Simulation summary

Task: estimate the PET-OMat-S (machine-learned potential) result for Ir<sub>4</sub>Ga<sub>3</sub>Al in P4/mmm, no. 123.
Answer: cell volume per atom 14.2 Å^3/atom

Q: What does rev-vdW-DF2 give for AlB2N3 in Cm?
A: The cell volume per atom is 8.7 Å^3/atom.

Task: estimate the GGA-PBEsol result for Ti4FeCd in P4/mmm.
Answer: cell volume per atom 15.7 Å^3/atom

Task: estimate the DFT-LDA result for InAl<sub>3</sub>P<sub>3</sub>As in Pmm2, no. 25 ((001) in-plane biaxial strain of +0.75%).
Answer: cell volume per atom 21.9 Å^3/atom

Q: What does r2SCAN-L give for zincblende MgSe?
A: The cell volume per atom is 25.9 Å^3/atom.

Q: What does r²SCAN give for Pt<sub>2</sub>IBr<sub>3</sub> in P1, no. 1?
A: The cell volume per atom is 30.6 Å^3/atom.

Q: What does N12-SX give for BeCd<sub>2</sub>S<sub>3</sub> in P-3m1, no. 164?
A: The cell volume per atom is 17.3 Å^3/atom.

Q: What does BEEF-vdW give for TaV<sub>2</sub>Pd<sub>2</sub> in Fmmm, no. 69?
A: The cell volume per atom is 15.4 Å^3/atom.

Q: What does SevenNet-0+D3(BJ) (machine-learned potential) give for RbAuF<sub>6</sub> in R-3, no. 148?
A: The cell volume per atom is 16.7 Å^3/atom.

Q: What does r2SCAN-L give for AgCuSb in F-43m, no. 216?
A: The cell volume per atom is 19.9 Å^3/atom.

Task: estimate the MS-PBEl result for Ti<sub>3</sub>MoAl<sub>2</sub> in P-3m1, no. 164.
Answer: cell volume per atom 16.1 Å^3/atom

Task: estimate the rVV10 result for Ge<sub>3</sub>S<sub>3</sub>Se<sub>2</sub>Te in P3m1, no. 156.
Answer: cell volume per atom 22.9 Å^3/atom

Q: What does SOGGA give for tetragonal YC<sub>2</sub> ((001) in-plane biaxial strain of +2%)?
A: The cell volume per atom is 13.8 Å^3/atom.
As measured, unstrained YC2 (I4/mmm) has a volume of 13.95 Å³/atom (diffraction).

Q: What does SOGGA give for Rb<sub>5</sub>H<sub>4</sub>Cl in Immm, no. 71?
A: The cell volume per atom is 28.4 Å^3/atom.

Task: estimate the r2SCAN+rVV10 result for Co2FeAl in Fm-3m (-3% biaxial strain in the (001) plane).
Answer: cell volume per atom 10.9 Å^3/atom

Task: estimate the vdW-DF2 result for B3 ZnO ((110) in-plane biaxial strain of -1.6%).
Answer: cell volume per atom 12.8 Å^3/atom
When unstrained ZnO (P63mc) is measured, the volume is 11.90 Å³/atom (293 K, diffraction).

Q: What does GGA-PBEsol give for Ti<sub>2</sub>B in R-3m, no. 166?
A: The cell volume per atom is 13.8 Å^3/atom.

Task: estimate the MACE-MPA-0 (machine-learned potential) result for Mg<sub>2</sub>HfTiO<sub>6</sub> in R3, no. 146.
Answer: cell volume per atom 11.2 Å^3/atom

Task: estimate the GGA-PBEsol result for Mg<sub>2</sub>CdZn<sub>2</sub>S<sub>5</sub> in I-4m2, no. 119 ((001) in-plane biaxial strain of +3%).
Answer: cell volume per atom 21.9 Å^3/atom

Task: estimate the r2SCAN+SOC result for La<sub>2</sub>AuSi in Amm2, no. 38.
Answer: cell volume per atom 27.2 Å^3/atom

Q: What does r²SCAN give for Y<sub>2</sub>Rh<sub>2</sub>Cu in Immm, no. 71?
A: The cell volume per atom is 19.3 Å^3/atom.

Task: estimate the AM05 result for BaSr<sub>2</sub>CaSe<sub>4</sub> in P2/m, no. 10.
Answer: cell volume per atom 30.6 Å^3/atom

Task: estimate the TM result for BaSr<sub>2</sub>ZnSi<sub>2</sub>O<sub>8</sub> in P-3m1, no. 164 ((11-20) in-plane biaxial strain of -2.25%).
Answer: cell volume per atom 12.8 Å^3/atom

Task: estimate the r2SCAN+rVV10 result for GaPSiS in P3m1, no. 156.
Answer: cell volume per atom 21.2 Å^3/atom